formula; symmetry; case; functional; remark; result; experiment
AlInBeTe4; I-4; -; HSE06; -; calculated minimum direct band gap 2.25 eV; -
Pa2CdO6; Immm; -; r2SCAN+U; -; formation energy per atom -3.43 eV/atom; -
K2RuO4; Pnma; -; r2SCAN; -; calculated minimum direct band gap 1.34 eV; -
Y2Te4O11; C2/c; -; r2SCAN; -; "shear elastic modulus 41 GPa; Young's modulus E 101 GPa"; -
antifluorite cuprous telluride; -; -; r2SCAN+rVV10; -; formation energy per atom 0.11 eV/atom; Cu2Te (phase not stated): formation enthalpy -10 kcal/mol, or -0.145 eV/atom (298 K)
TiAs; P63/mmc; -; r2SCAN; -; mean atomic volume 17.3 A^3/atom; -
K2NiF4-type NiLa2O4; -; transition: Néel; r2SCAN linear response, Monte Carlo; -; AFM transition temperature T_N from linear-response Jij 264 K; NiLa2O4 (Cmce): Néel temperature 320 K (roughly, in a field of 1 T, by SQUID magnetometry, on a single crystal)
TaBO4 (tantalum borate); I41/a; -; PBE; -; formation energy per atom -2.46 eV/atom; -
MnCaN; P42/mmc; -; r2SCAN; -; "highest magnetic moment on any atom 3.02 μ_B; μ_0M_s 0.00 T; absolute DOS spin polarization at EF 0.0 %; energy by which FM order is favored over the best competing order -253 meV per magnetic atom"; -
ZrCoAs; F-43m; -; LDA; -; formation energy per atom -0.99 eV/atom; -
ThCo2Ni3; P6/mmm; -; r2SCAN; -; net magnetization 0.00 μB per atom; -
V2MnBr6; Pnn2; -; r2SCAN+rVV10; the magnetic order is undecided; "highest magnetic moment on any atom 4.48 μ_B; μ_0M_s 0.00 T; energy by which FM order is favored over the best competing order -97.8 meV per magnetic atom"; -
C5H5NBrCl; P-1; -; r2SCAN+D4; -; "calculated density 1.95 g/cm3; decomposition energy (negative if stable) 238 meV per atom"; -
BiMg2K2Sb; P4/nmm; -; rev-vdW-DF2; -; net magnetization 0.00 μB per atom; -
PbEuS2; P4/mmm; -; r2SCAN+rVV10; the magnetic order is undecided; net magnetization 0.00 μB per atom; -
tetragonal Fe3B; I-4; -; r2SCAN; -; "highest magnetic moment on any atom 2.65 μ_B; μ_0M_s 2.15 T; absolute DOS spin polarization at EF 33 %; energy by which FM order is favored over the best competing order 127 meV per magnetic atom"; saturation magnetisation 1.61 T (tetragonal, 298 K)